CaCu2AlS4 (I-42m, #121) by r2SCAN -> density 3.563 g/cm³, mean distance to the nearest neighbour 2.353 Å, lattice constant a 6.311 Å, lattice constant c 7.546 Å, mean distance from the Cu site to its 4 nearest neighbours 2.345 Å
Zn3STe2 (P63mc) by PBE0-1/3 -> theoretical smallest direct gap 2.555 eV
CaRhGa (P4/nmm, #129) by MACE-MPA-0 (machine-learned potential) -> bulk modulus 53 GPa
CaPtSiN (P4/nmm) by r2SCAN -> energy of formation -1.17 eV per atom
Mg2TeO5 (Cmcm, #63) by r2SCAN -> volume 12.2 Å³ per atom
CaPbTe2 (Cmmm, #65) by SCAN -> volume 33.5 Å³ per atom
SrPtAs (P-6m2, #187) by PBEsol -> resistivity times mean free path, ρλ (in the basal plane) 11.50 10⁻¹⁶ Ω m², resistivity times mean free path, ρλ (along c) 36.27 10⁻¹⁶ Ω m²
SrMg4AsP7 (P1, #1) by PET-OMAD-S (machine-learned potential) -> energy of formation -0.51 eV per atom
LiAgPtSn (F-43m, #216) by PET-OMAD-S (machine-learned potential) -> volume 16.3 Å³ per atom
K2SrSnTe4 (I-42m, #121) by HSE06 -> theoretical band gap 1.80 eV
SrIrGe2 (R-3m, #166) by HSE12s -> lowest optical phonon at the zone centre (negative if imaginary) -40.88 cm⁻¹
K2CaZnF6 (Fm-3m, #225) by BEEF-vdW -> energy of formation -3.15 eV per atom
RbK3N4F2 (Cm) by r2SCAN+SOC -> theoretical band gap 0.00 eV
InAl3As2Sb2 (R3m, #160), ε_biax = +3% in the (0001) plane, all other strains zero by LDA -> energy relative to the unstrained cell 20.66 meV/atom, mean in-plane stress, positive in tension 3.869 GPa
ZrIr2Pt (Cmmm, #65) by SCAN+rVV10 -> theoretical band gap 0.00 eV
Sc2GaAlN4 (C2/m, #12), at 8 gigapascals by PBEsol on HSE06 bands with spin–orbit coupling -> electron mobility at 300 K (mean over directions) 409.4 cm²/(V s), hole mobility at 300 K (mean over directions) 203.0 cm²/(V s)
AgAuAl2O4 (P-6m2, #187), at 5 gigapascals by PBEsol -> lowest optical phonon at the zone centre (negative if imaginary) 57.14 cm⁻¹, mean lattice thermal conductivity at 300 K 46.04 W/(m K), lattice thermal conductivity across the c axis at 300 K 53.94 W/(m K), lattice thermal conductivity along the c axis at 300 K 30.25 W/(m K), mean lattice thermal conductivity at 300 K with a single isotope of each element 46.37 W/(m K)
RbAlO2 (I-42d) by r2SCAN+D3(BJ) -> static permittivity 8.5
Au3CuAg2 (C2/m, #12), uniaxially strained by -1.5% along [010] by PBEsol -> volume 16.0 Å³ per atom
BaCuAs (P-6m2), on the lattice of BaCuP by vdW-DF2 -> lowest optical phonon at the zone centre (negative if imaginary) 97.58 cm⁻¹
CsRbNaAlH6 (F-43m, #216) by SevenNet-0 (machine-learned potential) -> energy of formation -0.28 eV per atom
Hf2RhAu3 (P4mm, #99), +1% strain along the [110] axis, no transverse cell relaxation by r2SCAN -> mean distance to the nearest neighbour 2.821 Å, shortest distance from Au to its first shell of neighbours 2.800 Å, longest distance from Au to its first shell of neighbours 3.028 Å
YCu2Al3 (P6/mmm, #191), [0001]–[11-20] shear strain: +3% by MACE-MPA-0 (machine-learned potential) (remark: without LO-TO splitting) -> top optical phonon 416 cm⁻¹
CuO (F-43m, #216) by HISS -> volume 11.0 Å³ per atom [measured: CuO (C2/c): volume = 10.13 Å³/atom (diffraction)]
Al3B3As4Sb2 (P3m1) by r2SCAN -> lattice constant a 3.811 Å, lattice constant c 19.08 Å, density 4.543 g/cm³, mean distance to the nearest neighbour 2.289 Å, shortest distance from Sb to its first shell of neighbours 2.273 Å, longest distance from Sb to its first shell of neighbours 2.523 Å
Y10PN (P2/m, #10), ε_biax = +3% in the (001) plane, all other strains zero by r2SCAN -> lowest optical phonon at the zone centre (negative if imaginary) 32.71 cm⁻¹
Zn2HgSTe2 (Imm2, #44) by GW (G₀W₀@HSE06) -> theoretical band gap 1.39 eV
RhPt5 (C2/m) by AM05 -> density of states within about 0.2 eV of the Fermi level 1.869 states/eV per atom
Hg2Zn3S5 (R3m, #160), uniaxially strained by +1% along [11-20] by MS0 -> theoretical band gap 0.89 eV
HfPdCoSi2 (I-4m2, #119) by PBEsol -> lowest optical phonon at the zone centre (negative if imaginary) 114.3 cm⁻¹, resistivity from phonons at 300 K (in the basal plane) 36.39 μΩ cm, resistivity from phonons at 300 K (along c) 11.29 μΩ cm, electron-phonon coupling constant λ 0.328, electrons' mean free path at 300 K 6.988 nm
Ag3SF2 (C2/m, #12) by r2SCAN -> density of states within about 0.4 eV of the Fermi level 0.273 states/eV per atom
Ru3Pt2Ni (P4/mmm, #123), (100)-plane biaxial strain: +0.75% by PBEsol (remark: without LO-TO splitting) -> top optical phonon 244 cm⁻¹